Computed values

- B19 PtTi: DFT (PBEsol) ρ_calc 13.37 g/cm3, average distance from each atom to its closest neighbor 2.723 Å, a-axis length 4.571 Å, b lattice parameter 2.739 Å, c-axis length 4.822 Å, avg. NN distance at the Ti site (12 neighbors) 2.783 Å; vs measured: a = 4.59 Å (powder, X-ray diffraction, on the paper's own axes)
- cubic aluminum phosphide: PET-MAD-S 1.6 (machine-learned potential) volume per atom 21 Å^3/atom
- rock salt tantalum carbide, -0.5% isotropic strain within the (001) plane: r2SCAN meta-GGA volume per atom 11 Å^3/atom; vs measured: unstrained TaC (Fm-3m): volume 11.04 Å³/atom (diffraction)
- CNV2 [P3m1], lattice parameters set to Nb2CN values: vdW-DF2 net magnetic moment μ 0.8 Bohr magnetons per atom
- rock salt calcium sulfide, uniaxially strained by -1% along [001]: PBE+D4 theoretical energy band gap 2.3 eV; vs measured: unstrained CaS (Fm-3m): band gap 4.5 eV
- B1 barium selenide, 8 GPa: DFT (PBEsol) a-axis length 6.258 Å, ρ_calc 5.863 g/cm3, average distance from each atom to its closest neighbor 3.129 Å, d_min(Se–first shell) 3.129 Å, maximum first-shell Se–neighbour separation r_max 3.129 Å, ΔV/V0 -13.41 %; vs measured: BaSe (cubic, Fm-3m) at ambient pressure: density 5.02 g/cm³ (298 K); BaSe (rock salt, Fm-3m) at ambient pressure: a = 6.59 Å
- B2 InRh: r2SCAN meta-GGA DOS within ~0.2 eV of EF 0.509 states/eV per atom, mean magnitude of the group velocity on the Fermi surface 4.064 10⁵ m/s, intraband plasma frequency ωp (isotropic average) 5.122 eV, product of resistivity and electron mean free path, averaged over directions 13.12 10⁻¹⁶ Ω m²
- Heusler Ga2LiRh: PET-OMAD-S (machine-learned potential) volume per atom 13 Å^3/atom; vs measured: volume 13.55 Å³/atom (diffraction)
- PbSn3Te4 [Pm-3m]: PET-OMAD-S (machine-learned potential) transverse elastic wave velocity in the polycrystal 1.740 km/s, ΘD (elastic) 182.5 K
- PtRh [P-3m1]: PET-MAD-S 1.6 (machine-learned potential) volume per atom 15 Å^3/atom
- Al3NP2 [P3m1]: TPSS hole effective mass (harmonic mean over directions) 0.376 m0
- B2 MoW [Pm-3m]: PET-OMAD-S (machine-learned potential) bulk modulus B 279 GPa
- AgCo2Ta [P4/mmm]: DFT (PBE) (remark: doubtful) DOS within ~0.2 eV of EF 0.172 states/eV per atom
- CaNSbSr2 [P4/mmm]: PET-OMAD-S (machine-learned potential) bulk modulus B 53 GPa
- GaSbBP3 [P3m1]: PET-OMat-S (machine-learned potential) C11 93.17 GPa, C12 24.48 GPa, C13 17.08 GPa, C33 74.44 GPa, C44 -13.07 GPa
- yttrium nickel borocarbide [I4/mmm]: CHGNet 0.3.0 (machine-learned potential) volume per atom 11 Å^3/atom
- OsO2 [P42/mnm]: DFT (PBEsol) a-axis length 4.455 Å, c-axis length 3.181 Å, ρ_calc 11.69 g/cm3, average distance from each atom to its closest neighbor 1.945 Å, d_min(Os–first shell) 1.945 Å, maximum first-shell Os–neighbour separation r_max 1.995 Å; vs measured: a = 4.52, c = 3.2 Å (C4 (rutile) type), density 11.4 g/cm³ (tetragonal, 298 K)
- CdCS3 [R-3c]: HSE06@PBE theoretical energy band gap 1.5 eV
- ordered Ga0.25Al0.75N [P-4m2]: DFT (PBEsol) C33 278.5 GPa, C44 171.5 GPa, polycrystalline Poisson's ratio ν (Hill average) 0.256, Vickers hardness HV from an empirical formula 17.45 GPa, longitudinal acoustic velocity (polycrystalline average) 9.371 km/s, transverse elastic wave velocity in the polycrystal 5.368 km/s
- B2CLaRh2 [I4/mmm], lattice parameters set to LaNi2B2C values: r2SCAN meta-GGA DOS within ~0.2 eV of EF 0.308 states/eV per atom
- AlSb [F-43m], +3.6% shear strain between [001] and [110]: DFT (PBE) hole effective mass (harmonic mean over directions) 0.167 m0, E(ε) − E(0) 4.446 meV atom⁻¹, shearing stress 1.308 GPa; vs measured: unstrained AlSb (F-43m): hole mass 0.4 m_e
- antifluorite magnesium germanide [Fm-3m], 3 GPa: DFT (PBEsol) volume per atom 20 Å^3/atom
- white tin (tin), 6 GPa: PW91 DOS within ~0.2 eV of EF 0.447 states/eV per atom, mean magnitude of the group velocity on the Fermi surface 13.33 10⁵ m/s, intraband plasma frequency ωp (isotropic average) 9.398 eV, in-plane Drude plasma frequency 9.663 eV, Drude plasma frequency for light polarized along c 8.844 eV, product of resistivity and electron mean free path, averaged over directions 8.133 10⁻¹⁶ Ω m²
- rock-salt LaP [Fm-3m]: DFT (PBEsol) G_VRH 46.30 GPa, polycrystalline Young's modulus (Hill) 115.9 GPa, C11 180.4 GPa, C12 26.43 GPa, C44 32.52 GPa, polycrystalline Poisson's ratio ν (Hill average) 0.252
- zinc blende ZnO: DFT (PBEsol) G_VRH 39.56 GPa, polycrystalline Young's modulus (Hill) 108.8 GPa, E − EWZ 6.82 meV atom⁻¹, polycrystalline Poisson's ratio ν (Hill average) 0.375, longitudinal acoustic velocity (polycrystalline average) 5.889 km/s; vs measured: ZnO (P63mc): Poisson's ratio 0.351 (ceramic, 298 K, 0.5% porosity), longitudinal speed of sound 6.33 km/s; ZnO (wurtzite, P63mc): Young's modulus 124 GPa; ZnO (zincite, P63mc): shear modulus 46.8 GPa (298 K, isotropic average)
- CuIr [P4/mmm]: r2SCAN meta-GGA room-temperature resistivity 16 μΩ-cm
- AsGaPSc [R3m]: DFT (PBEsol) hole effective mass (harmonic mean over directions) 0.280 m0, G_VRH 8.60 GPa, polycrystalline Young's modulus (Hill) 24.71 GPa, C11 94.10 GPa, C12 46.52 GPa
- AsK4PZn [R3m]: DFT (PBEsol) conduction-band effective mass 0.25 m0
- RuSiZr2 [P6_3/mmc]: PET-MAD-S 1.6 (machine-learned potential) (remark: without LO-TO splitting) ω_max(Γ) 392 1/cm
- γ-zirconium monohydride, shear strain of +2.25% between the [001] and [100] directions: revPBE theoretical energy band gap 0.0 eV
- HfN4Nb2Ta [P4mm]: r2SCAN+SOC DOS within ~0.2 eV of EF 0.389 states/eV per atom
- ordered Li2Se0.75S0.25 [Pm-3m]: DFT (PBEsol) bulk modulus B 37 GPa